Computed values

r2SCANh predicts that monoclinic Y₃Bi₈InTa₄O₂₈ (P2/m) has a formation energy per atom of -2.34 eV/atom.

DFT (r2SCAN) gives orthorhombic Sc₅Ni₄Ge₆ (Immm) a formation energy per atom of -0.79 eV/atom.

DFT (r2SCAN) predicts that SrCa3Pt (Pbcm) has a formation energy per atom of -0.49 eV/atom.

DFT (r2SCAN) predicts that trigonal Ti₃₆In₁₈ON₁₇ (P3̄m1) (ISPIN = 1) has a formation energy per atom of -1.22 eV/atom.

Experiment gives BaZrO3 (cubic perovskite, Pm-3m) a formation enthalpy of -3.68 eV/atom (powder, 298.15 K, emf third-law analysis combined with binary oxide data). DFT (r2SCAN) gives rhombohedral BaZrO₃ (R3̄) a formation energy per atom of -3.47 eV/atom.

PBE0 gives monoclinic Ba₄CaZnSi₈B₄O₂₈ (Cm) a formation energy per atom of -2.93 eV/atom.

r2SCAN+rVV10 gives AgAlP2S6 (Fdd2) a formation energy per atom of -0.53 eV/atom.

DFT (r2SCAN) gives triclinic Al₇CrW₁₂O₄₈ (P1) a formation energy per atom of -2.56 eV/atom.